Simulation summary

WC run on TaNb2 intermetallic (space group I4/mmm, no. 139), with the lattice vectors of TaMo2 finished: density of states within about 0.2 eV of the Fermi level = 1.202 states/eV per atom, mean Fermi velocity = 5.381 10⁵ m/s
DFT-PBEsol run on D022 vanadium trialuminide (space group I4/mmm, no. 139), under an applied pressure of 6 GPa (remark: doubtful) finished: density of states within about 0.2 eV of the Fermi level = 0.191 states/eV per atom
DFT (LDA) run on mercury aluminum carbide (HgAl2C2) (space group P-3m1, no. 164) finished: density of states within about 0.2 eV of the Fermi level = 0.108 states/eV per atom
DFT-r2SCAN run on In2Cu (space group P-3m1) finished: density of states within about 0.2 eV of the Fermi level = 0.337 states/eV per atom
DFT-r2SCAN run on dibarium nitride (Ba2N) (space group R-3m, no. 166) finished: density of states within about 0.2 eV of the Fermi level = 0.515 states/eV per atom, mean Fermi velocity = 3.151 10⁵ m/s, Drude plasma energy (mean over directions) = 2.118 eV, Drude plasma energy (in the basal plane) = 2.564 eV, Drude plasma energy (along c) = 0.557 eV, resistivity times mean free path, ρλ (mean over directions) = 38.15 10⁻¹⁶ Ω m²
DFT-r2SCAN run on calcium nickel silicide (CaNi2Si2) (space group I4/mmm, no. 139), with the lattice vectors of LaNi2Si2 finished: density of states within about 0.2 eV of the Fermi level = 0.568 states/eV per atom, Drude plasma energy (mean over directions) = 5.469 eV, Drude plasma energy (in the basal plane) = 5.511 eV, Drude plasma energy (along c) = 5.384 eV, resistivity times mean free path, ρλ (mean over directions) = 9.757 10⁻¹⁶ Ω m², resistivity times mean free path, ρλ (in the basal plane) = 9.089 10⁻¹⁶ Ω m²
DFT-r2SCAN run on Mo (space group Im-3m) finished: density of states within about 0.2 eV of the Fermi level = 0.565 states/eV per atom, mean Fermi velocity = 8.281 10⁵ m/s, Drude plasma energy (mean over directions) = 8.672 eV, resistivity times mean free path, ρλ (mean over directions) = 6.240 10⁻¹⁶ Ω m² [experiment: plasma energy = 7.46 eV (by Drude fit to optical constants); Mo (Im-3m): product of resistivity and mean free path = 7.7 10⁻¹⁶ Ω m² (film, 295 K, by Fuchs' model, Fuchs-Sondheimer fit of resistivity against thickness)]
RPBE+SOC run on L12 ZrIr3 (space group Pm-3m, no. 221) finished: density of states within about 0.2 eV of the Fermi level = 0.681 states/eV per atom, mean Fermi velocity = 4.983 10⁵ m/s
r2SCAN+rVV10 run on L21 ZrCu2Al finished: density of states within about 0.2 eV of the Fermi level = 0.295 states/eV per atom, mean Fermi velocity = 7.600 10⁵ m/s
LDA (VWN) run on scandium diboride (ScB2) (space group P6/mmm, no. 191), with the lattice vectors of YB2 finished: density of states within about 0.2 eV of the Fermi level = 0.376 states/eV per atom, mean Fermi velocity = 5.418 10⁵ m/s
DFT-PBE run on tetragonal YC2 (space group I4/mmm) finished: density of states within about 0.2 eV of the Fermi level = 0.263 states/eV per atom, mean Fermi velocity = 9.193 10⁵ m/s
DFT (LDA) run on SbAl (space group I41/amd) finished: density of states within about 0.2 eV of the Fermi level = 0.506 states/eV per atom, mean Fermi velocity = 10.57 10⁵ m/s